Simulation summary

## zinc iron oxide ZnFeO2 [Fdd2]
r2SCAN+U+rVV10 results
density: 5.32 g/cm³
energy above competing phases: 60 meV/atom

## AlU3O12H6 [R-3]
r2SCAN+U results
remark: the magnetic order is undecided
largest atomic moment: 0.85 μB
magnetisation: 0.00 T
lead of parallel spins over the best other order: -7 meV per magnetic atom

## RhPo6Cl3 [R-3c]
r2SCAN+rVV10 results
volume: 31 Å³/atom

## KAu2Ga2 intermetallic [Pmmn]
r2SCAN results
density: 8.53 g/cm³
energy above competing phases: 21 meV/atom
cohesive energy: 2.99 eV/atom
states at Fermi level: 0.32 per eV per atom

## Zn2SiS4 [I-42m]
PBE results
density: 3.20 g/cm³
cohesive energy: 3.46 eV/atom

## strontium aluminum carbide SrAl2C2 [Pnma]
r2SCAN results
volume: 14 Å³/atom

## SO2Cl2 [Fdd2]
r2SCAN+D4 results
volume: 21 Å³/atom

## potassium lithium osmium oxide KLiOs2O6 [C2/m]
r2SCAN results
volume: 14 Å³/atom

## radium bismuth tantalum oxide Ra2BiTaO6 [P4/mmm]
HSE06 results
net magnetic moment: 0.0 μB/atom

## strontium aluminum oxide Sr2Al2O5 [Ima2]
r2SCAN results
shear modulus: 64 GPa
Young's modulus: 166 GPa

## strontium manganese beryllium arsenide SrMnBeAs2 [P4/nmm]
HSE06 results
calculated band gap: 1.1 eV

## zinc beryllium chromium sulfide ZnBeCr4S8 [F-43m]
r2SCAN results
formation energy: -1.1 eV/atom

## copper bismuth oxide (Bi2CuO4) [I4cm]
r2SCAN results
volume: 16 Å³/atom
lab value: Bi2CuO4 (P4/ncc): volume 14.96 Å³/atom (2 K, diffraction)

## manganese nickel silicide MnNiSi [F-43m]
PBE results
volume: 14 Å³/atom

## platinum(IV) bromide (PtBr4) [P2/c]
r2SCAN+rVV10 results
density: 6.22 g/cm³
energy above competing phases: 7 meV/atom
cohesive energy: 2.72 eV/atom
lab value: PtBr4 (Pbca): cohesive energy 2.43 eV per atom (heats of formation)

## hafnium tribromide (HfBr3) [P6_3/mcm]
rVV10 results
volume: 30 Å³/atom

## As2OI4 [P-1]
r2SCAN+D4 results
volume: 36 Å³/atom

## ZrSnS4 [P2/m]
HSE06 results
calculated band gap: 0.8 eV

## Lu3RhAg2Al3 [P-62m]
r2SCAN results
density: 8.67 g/cm³
cohesive energy: 4.47 eV/atom
states at Fermi level: 0.673 per eV per atom

## Na3BO3 [Imm2]
HSE06 results
calculated least direct gap: 5.25 eV

## barium strontium iodide BaSrI4 [Pmc2_1]
HSEsol results
calculated least direct gap: 4.54 eV
calculated band gap with spin-orbit coupling: 4.28 eV
density: 4.54 g/cm³
energy above competing phases: 13 meV/atom

## Cs3NiO2(O2)2 [C2]
r2SCAN+U results
volume: 25 Å³/atom

## CsRbMgPb intermetallic [P4/nmm], treated as non-magnetic
r2SCAN results
density: 3.55 g/cm³
cohesive energy: 1.67 eV/atom
states at Fermi level: 0.73 per eV per atom

## Mn2PN3 [Cmc2_1]
r2SCAN results
largest atomic moment: 3.78 μB
magnetisation: 0.00 T
lead of parallel spins over the best other order: -314.5 meV per magnetic atom

## LaAgAu [P-62m]
r2SCAN results
net magnetic moment: 0.0 μB/atom

## sodium lithium lead oxide Na2Li2PbO4 [C2/m]
r2SCAN results
formation energy: -1.6 eV/atom

## Ac4C2Cl5 [C2/m]
r2SCAN results
volume: 27 Å³/atom

## thorium rhodium germanide Th2Rh3Ge5 [Ibam]
r2SCAN results
formation energy: -0.9 eV/atom

## Sc3SbS6 [R3]
diffusion Monte Carlo on cohesion (with LDA's fixed nodes, against r2SCAN+rVV10) results
correction by diffusion Monte Carlo to the cohesive energy: -0.31 eV per atom

## sodium gold phosphide Na3AuP2 [C2/c], treated as non-magnetic
PBE results
density: 3.84 g/cm³
cohesive energy: 2.56 eV/atom

## RhSn4 intermetallic [P4/nbm]
r2SCAN results
volume: 23 Å³/atom

## KAlP2S6 [P312]
HSE06 results
calculated least direct gap: 3.94 eV